With GGA-PBEsol, we obtain for ordered ZnS0.5Te0.5 in P-4m2, #115 ([001] axis strained uniaxially by +0.8%) a theoretical bandgap of 0.85 eV. As measured, unstrained ZnS0.5Te0.5 (alloy) has a band gap of 2.36 eV.
With SG4, we obtain for LaCo2B2 in I4/mmm, #139 (at a pressure of 12 GPa) a theoretical bandgap of 0.00 eV. Experiment gives LaCo2B2 (I4/mmm) at ambient pressure a band gap of 0 eV (metallic, no gap).